Crystal	Symmetry	Case	Method	Remark	Result	experiment
Li2AgCl3	Immm	(010) surface, 10.5 Å film	DFT-PBE	-	calculated smallest direct gap 3.031 eV	-
cubic AlN	F-43m	-	SevenNet-0 (machine-learned potential)	-	formation energy -1.4 eV/atom	AlN (hexagonal, P63mc): formation enthalpy -78.47 kcal/mol, or -1.701 eV/atom
NiMnF4	Cmmm	-	DFT-PBEsol	-	largest spin moment on one atom 3.999 μB	-
α-WC	-	F substitutional on C, 1 in every 18 substituted	DFT (r2SCAN)	-	lattice constant a 2.918 Å; lattice constant c 2.847 Å; mean distance from the doped site to its 6 nearest neighbours 2.288 Å; change in volume per atom 0.817 %	-
AuLaGe	P6_3mc	Al substitutional on Ge, 25% Al doping	DFT (r2SCAN)	-	density of states within about 0.4 eV of the Fermi level 0.436 states/eV per atom	-
GeScSbTe4	R3m	-	rev-vdW-DF2	-	lattice constant a 4.212 Å; lattice constant c 41.48 Å; density 5.860 g/cm³; mean distance to the nearest neighbour 2.897 Å; mean distance from Sc to its 6 nearest neighbours 2.947 Å	-
PtS2	P-3m1	isolated sheet, thickness 1 layer	DFT-PBEsol	-	electron affinity 4.7 eV	-
β-AlGaO3	-	-	HSE06@PBE	-	calculated band gap 4.9 eV	AlGaO3 (alloy, R-3c): band gap 6.45 eV (film, XPS energy-loss onset)
AlGaAsSb(11-20) slab	P3m1	slab thickness = 6.3 Å	DFT (LDA)	-	ionization energy 5.2 eV	-
WNbCsO6	Imma	-	PBE0	-	calculated widest gap near the Fermi level 4.824 eV; calculated gap between filled and empty levels 4.824 eV	WNbCsO6 (alloy, Fd-3m): band gap 3.5 eV (diffuse reflectance)
Co5Ru(100) slab	C2/m	slab thickness = 18.3 Å	DFT-PBEsol	doubtful	density of states within about 0.2 eV of the Fermi level 1.429 states/eV per atom; spin polarisation near the Fermi level -22.37 %	-
CsCl-type PbLi	-	neutral Pb vacancy, 32-atom supercell, Pb-rich conditions	PET-OMAD-S (machine-learned potential)	-	formation energy 0.7 eV	-